DFT results

With DFT-HSE06, we obtain for LiLu2NbO6 in R3 a formation energy per atom of -3.12 eV atom⁻¹.
With DFT-r2SCAN, we obtain for Ag5Fe3Ga2S10 in Pm a magnetic moment of 0.00 μB/atom.
With DFT-r2SCAN, we obtain for HfOsB in Pnma a formation energy per atom of -0.60 eV atom⁻¹.
With r2SCAN+rVV10, we obtain for dipotassium tritelluride in Cmc21 a first-step O2 uptake by mass of 5.2 %.
Calculations on MnCoGe4 in Aea2 with DFT-r2SCAN yield a magnetic moment of 0.46 μB/atom.
With r2SCAN+U+rVV10 fit to orders, mean field, we obtain for V3O5F in Pm a mean-field Curie temperature from energy mapping of 261 K.
Calculations on VIr5P in P4/mmm with DFT-r2SCAN yield a formation energy per atom of -0.48 eV atom⁻¹.
Calculations on NaLa2(CO3)3F in P-6m2 with r2SCAN+rVV10 yield a formation energy per atom of -2.60 eV atom⁻¹.
With DFT-r2SCAN, we obtain for MgCr3HfN5 in P-1 a maximum local magnetic moment of 2.36 Bohr magnetons, a Js of 0.00 T and an energy of the lowest non-ferromagnetic order relative to the ferromagnetic state of -149 meV per magnetic atom.
With DFT-PBE, we obtain for Cs2BeTiS4 in Fddd a magnetic moment of 0.00 μB/atom.
Calculations on Na6BiH2Cl in Pmn21 with r2SCAN+rVV10 yield a formation energy per atom of -0.70 eV atom⁻¹.
Calculations on ScMoO4 in I41/a with DFT-r2SCAN yield a density ρ of 5.19 g cm⁻³, an energy above the lowest-energy combination of other phases of 66 meV atom⁻¹ and a cohesive energy (E_coh) of 6.30 eV atom⁻¹.
Calculations on CsBiO2 in P21/c with DFT-r2SCAN yield a density ρ of 6.62 g cm⁻³, an energy above the lowest-energy combination of other phases of 44 meV atom⁻¹ and a cohesive energy (E_coh) of 3.57 eV atom⁻¹.
Calculations on rock-salt lead polonide with r2SCAN+rVV10 yield a calculated electronic band gap of 0.57 eV.
Calculations on LiCrSe2 in R-3m with DFT-PBE yield a maximum local magnetic moment of 2.80 Bohr magnetons, a Js of 0.00 T and an energy of the lowest non-ferromagnetic order relative to the ferromagnetic state of -5 meV per magnetic atom.
Calculations on BaCu2F8 in I422 with DFT-r2SCAN yield a formation energy per atom of -2.30 eV atom⁻¹.
Calculations on CeB4C2 in I4/mmm with DFT-PBE yield a magnetic moment of 0.04 μB/atom.
With DFT-PBE, we obtain for CsBaAcCl6 in P-6 a formation energy per atom of -2.46 eV atom⁻¹.
With DFT-r2SCAN, we obtain for PrMn2Sb3O12 in P3 a density ρ of 5.94 g cm⁻³ and an energy above the lowest-energy combination of other phases of 26 meV atom⁻¹.
With DFT-r2SCAN, we obtain for YbSn in P4/mmm a shear modulus μ of 29.7 GPa and a Young's modulus (Y) of 75 GPa.
Calculations on disilver selenide in R32 with DFT-PBE yield an average volume per atom of 36.7 Å³/atom. When Ag2Se (P212121) is measured, the volume is 19.86 Å³/atom (290 K, diffraction).
Calculations on Ba2XeO6 in P-3m1 with DFT-PBE yield a density ρ of 5.95 g cm⁻³, an energy above the lowest-energy combination of other phases of 277 meV atom⁻¹ and a cohesive energy (E_coh) of 3.48 eV atom⁻¹.
With r2SCAN+rVV10, we obtain for EuH2S2 in P-3m1 a density ρ of 3.55 g cm⁻³, an energy above the lowest-energy combination of other phases of 95 meV atom⁻¹ and a cohesive energy (E_coh) of 3.67 eV atom⁻¹.
Calculations on MgRuAs in P4/nmm with DFT-r2SCAN yield a magnetic moment of 0.00 μB/atom.